Computed values

LiIn3 (Pm-3m) by DFT-LDA → calculated electronic band gap 0.0 eV
Li2AgIn (F-43m) by PET-OMat-S (machine-learned potential) → volume 18 Å3/atom; vs measured: volume 17.74 Å³/atom (diffraction)
SnSi4 (R3m) by GFN1-xTB (tight binding) → volume 24 Å3/atom
cristobalite-type boron phosphate by AM05 → lowest zone-center optical phonon frequency (negative if imaginary) 217.1 1/cm
Fe6PtNi5 (P4/mmm) by GGA-PBE → density of electronic states g(E) within roughly 0.4 eV on either side of the Fermi level 0.789 states/eV per atom, spin polarisation of the electronic states near the Fermi level -50.95 %, highest spin moment of any atom 2.709 Bohr magnetons
Cu3TeS3Cl (R3m), ε_biax = -0.5% in the (11-20) plane by GGA-PBE → calculated electronic band gap 0.7 eV
β-quartz germania (P6222) by GGA-PBEsol → energy relative to the P63/mmc phase -79.17 meV/atom
tin antimonide (SnSb) (P6/mmm), pressure: 1.5 GPa by r2SCAN meta-GGA (remark: without LO-TO splitting) → highest Γ-point phonon frequency 137 1/cm
InS (P-6m2) by PBE+D3(BJ) → enthalpy of formation -0.6 eV per atom; vs measured: InS (Pnnm): formation enthalpy -138.1 kJ/mol (298.15 K)
CoCu7In4 (P-3m1) by PET-OMat-S (machine-learned potential) (remark: without LO-TO splitting) → highest Γ-point phonon frequency 190 1/cm
Li3Ni3TeO8 (R-3m), -2.4% biaxial strain in the (0001) plane by GGA-PBEsol (remark: doubtful) → E(ε) − E(0) 12.19 meV/atom
AuCuSn2 (P-3m1), [0001] axis strained uniaxially by -1.5% by GGA-PBEsol → avg. transverse strain ε_T 0.436 %
HfTiGeSi3 (C2) by GGA-PBE → density of electronic states g(E) within roughly 0.2 eV on either side of the Fermi level 0.350 states/eV per atom
CuAuO2 (R-3m) by SCAN → density of electronic states g(E) within roughly 0.2 eV on either side of the Fermi level 0.433 states/eV per atom, average band velocity magnitude at E_F 3.579 10⁵ m/s
BiScO3 (R3m) by MACE-MPA-0 (machine-learned potential) → energy relative to the R3c phase 27.76 meV/atom
SnGe4SeTe4 (R3m), ε_biax = +2.4% in the (0001) plane by rVV10 → E(ε) − E(0) 7.846 meV/atom, average in-plane stress (σ_xx + σ_yy)/2 (tensile > 0) 1.748 GPa
Li2TaNbS6 (R3) by PW91 → enthalpy of formation -1.0 eV per atom
Na2Sb2O3Se (Imm2) by PBE+D3(BJ) (remark: doubtful: the cell isn't fully relaxed) → enthalpy of formation -1.0 eV per atom
vanadium(III) oxyfluoride (VOF) (P21/c), +1% strain along [001], no Poisson relaxation by GGA-PBEsol → mean nearest-neighbour (NN) spacing 2.017 Å, shortest O–neighbor distance in the first coordination shell 1.993 Å, maximum distance from O to its first-shell neighbors 2.045 Å
ZrSnS4, freestanding sheet by HSE06@PBE → conduction band minimum below the vacuum level 6.0 eV
Fe3CoNi2 (P4/mmm) by MEAM (force field) → lowest zone-center optical phonon frequency (negative if imaginary) 85.52 1/cm
Al2NP (P3m1) by PET-MAD-S 1.6 (machine-learned potential) (remark: without LO-TO splitting) → highest Γ-point phonon frequency 667 1/cm
CdHgTe2 (P-4m2), +2% biaxial strain in the (100) plane by SevenNet-0+D3(BJ) (machine-learned potential) → volume 35 Å3/atom
In2B4N3P3 (Amm2) by PBE+D3(BJ) (remark: doubtful) → hole effective mass m_h* harmonically averaged over directions 0.367 m₀